Computed values

Task: estimate the hybrid DFT (HSE06) result for Ir2 Ta3 V1 (space group No. 42).
Answer: calculated E_gap 0.0 eV

Q: What does DFT (PBEsol) give for MnIr3Pd (space group Imm2) (on the lattice of MnCo3Pd)?
A: The calculated E_gap is 0.0 eV.

Task: estimate the BLYP result for Li2RhO3 (space group Immm).
Answer: calculated E_gap 0.0 eV

Task: estimate the optPBE-vdW result for Mo1 Zn1 (space group No. 139) (-1% biaxial strain in the (100) plane).
Answer: calculated E_gap 0.0 eV

Q: What does DFT (LDA) give for BaFeTeO6 (space group P312)?
A: The calculated E_gap is 0.0 eV.

Task: estimate the DFT (r2SCAN) result for L12 TiPd3 (space group No. 221) (-1.2% uniaxial strain along [111]).
Answer: calculated E_gap 0.0 eV

Q: What does HSEsol give for Mn1 Ni3 Pd1 (space group No. 107)?
A: The calculated E_gap is 0.0 eV.

Task: estimate the hybrid DFT (HSE06) result for Sn2SSe (space group R3m).
Answer: calculated E_gap 0.6 eV

Q: What does r²SCAN+rVV10 give for C9H5N (space group P-1) (at 1 GPa)?
A: The calculated E_gap is 3.0 eV.

Task: estimate the DFT (LDA) result for ordered Ba0.25Sr0.75O2 (space group No. 69) (-3% uniaxial strain along [001]).
Answer: calculated E_gap 2.0 eV

Q: What does r²SCAN+D3(BJ)+SOC give for Nb1 Se1 Ta1 (space group No. 99) (P4mm order with 54% unlike pairs)?
A: The calculated E_gap is 0.0 eV.

Task: estimate the HSE06+D3(BJ) result for Hf1 S8 Sn3 (space group No. 156).
Answer: calculated E_gap 2.0 eV

Q: What does evGW0@r²SCAN give for Cs2 Cu1 K1 Rb2 Sb2 (space group No. 166)?
A: The calculated E_gap is 1.7 eV.

Task: estimate the HISS result for Cu1 Ni1 Pd2 Sn4 (space group No. 12) (+2.4% uniaxial strain along [001]).
Answer: calculated E_gap 0.0 eV

Q: What does hybrid DFT (HSE06) give for SrB2PbO6 (space group R-3)?
A: The calculated E_gap is 3.6 eV.

Q: What does TASK give for Hf4 S9 Se1 Sn1 (space group No. 156) (at 8 GPa)?
A: The calculated E_gap is 0.9 eV.

Q: What does PBEsol+D3(BJ) give for Mg3Hg4Se2Te5 (space group R3m) (on the lattice of Cd3Hg4Se2Te5) (remark: doubtful: the gap is so narrow that the bands may be crossed or inverted)?
A: The calculated E_gap is 0.1 eV.

Task: estimate the M05-2X result for RbZn2Br5 (space group C2).
Answer: calculated E_gap 7.4 eV

Task: estimate the PBE0@PBE result for Cl1 O4 Rb1 (space group No. 137) (on the lattice of CsO4Cl).
Answer: calculated E_gap 8.0 eV

Q: What does DFT (PBEsol) give for K2NiF4-type Sr2MoO4 (+3.6% shear strain between [110] and [001])?
A: The calculated E_gap is 0.0 eV.
As measured, unstrained Sr2MoO4 (I4/mmm) has a band gap of 0 eV (a metal, no gap).

Q: What does hybrid DFT (HSE06) give for Cr10 Re1 W1 (space group No. 2)?
A: The calculated E_gap is 0.0 eV.

Q: What does GW (G0W0 from r²SCAN) give for C1 Te2 (space group No. 136)?
A: The calculated E_gap is 1.9 eV.

Q: What does hybrid DFT (HSE06) give for Au1 Mg1 Zr1 (space group No. 129)?
A: The calculated E_gap is 0.0 eV.

Q: What does hybrid DFT (HSE06) give for ordered In0.75Ga0.25Sb (space group No. 121) (+2% uniaxial strain along [110])?
A: The calculated E_gap is 0.2 eV.

Task: estimate the DFT (r2SCAN) result for Ge1 O6 Pd2 (space group No. 12).
Answer: calculated E_gap 1.5 eV

Task: estimate the DFT (LDA) result for Ca1 Cu1 Ga2 Pd1 (space group No. 119).
Answer: calculated E_gap 0.0 eV

Task: estimate the MN15 result for O8 S1 Se1 Te2 (space group No. 8) (+1% uniaxial strain along [010], other dimensions held).
Answer: calculated E_gap 5.9 eV

Task: estimate the DFT (r2SCAN) result for ordered Y2Se0.5Te2.5 (space group No. 12) (+1.2% biaxial strain in the (010) plane) (remark: doubtful: the gap is so narrow that the bands may be crossed or inverted).
Answer: calculated E_gap 0.1 eV

Task: estimate the hybrid DFT (HSE06) result for Nb1 Ni1 V4 (space group No. 216).
Answer: calculated E_gap 0.0 eV

Task: estimate the DD-r²SCANH result for cyclohexasulfur (S).
Answer: calculated E_gap 4.1 eV
Experiment gives S (orthorhombic, Fddd) a band gap of 2.6 eV.

Q: What does r²SCAN+rVV10 give for simple cubic Si (started as R-3m)?
A: The calculated E_gap is 0.0 eV.
As measured, Si (Fd-3m) has a band gap of 1.14 eV (undoped).

Q: What does r²SCAN+SOC give for Pt3Ag5 (space group Cmmm) (+2.25% shear strain between [100] and [010])?
A: The calculated E_gap is 0.0 eV.